PET-OMat-S (machine-learned potential) run on HfTiW2Si4 (No. 6) finished: bulk modulus = 186 GPa
PBEsol run on SnSi2 (I-4m2), on the lattice of GeSi2 finished: bulk modulus = 134 GPa
PET-OMat-S (machine-learned potential) run on In2Al5As5Sb2 (R3m) finished: bulk modulus = 56 GPa
r2SCAN run on rock-salt lithium hydride finished: bulk modulus = 39 GPa [experiment: bulk modulus 35.7 GPa (NaCl structure)]
PBEsol run on zinc-blende magnesium selenide finished: bulk modulus = 48 GPa [experiment: MgSe (Fm-3m): bulk modulus 62.8 GPa (powder, energy-dispersive X-ray diffraction under pressure)]
SevenNet-l3i5 (machine-learned potential) run on BaSc2Si2O8 (No. 147) finished: bulk modulus = 65 GPa
PET-OMat-S (machine-learned potential) run on HfWO5 (No. 6) finished: bulk modulus = 121 GPa
PET-MAD-S 1.6 (machine-learned potential) run on ZrWN (No. 8) finished: bulk modulus = 242 GPa
PET-OMat-S+D3(BJ) (machine-learned potential) run on ordered CdSe0.5Te0.5 (No. 160) finished: bulk modulus = 43 GPa
SevenNet-l3i5 (machine-learned potential) run on Ba2ZrNbO6 (P4/mmm) finished: bulk modulus = 150 GPa
non-SCC DFTB (tight binding) run on 8H-silicon carbide, initial symmetry P63mc finished: bulk modulus = 198 GPa [experiment: SiC (zinc-blende (B3, 3C), F-43m): bulk modulus 221 GPa (powder, 300 K, in situ synchrotron XRD)]
r2SCAN run on cubic strontium hafnate (No. 221), pressure: 4.5 GPa (remark: doubtful) finished: bulk modulus = 193 GPa
PET-OMat-S (machine-learned potential) run on YScIn2N4 (No. 25) finished: bulk modulus = 158 GPa
MACE-MPA-0+D3(BJ) (machine-learned potential) run on Al4Te2SeS (No. 156) finished: bulk modulus = 31 GPa
PET-MAD-S 1.6 (machine-learned potential) run on In4NPAs2 (No. 160) finished: bulk modulus = 68 GPa
MACE-MPA-0 (machine-learned potential) run on Mn2SeTe (P-6m2) finished: bulk modulus = 45 GPa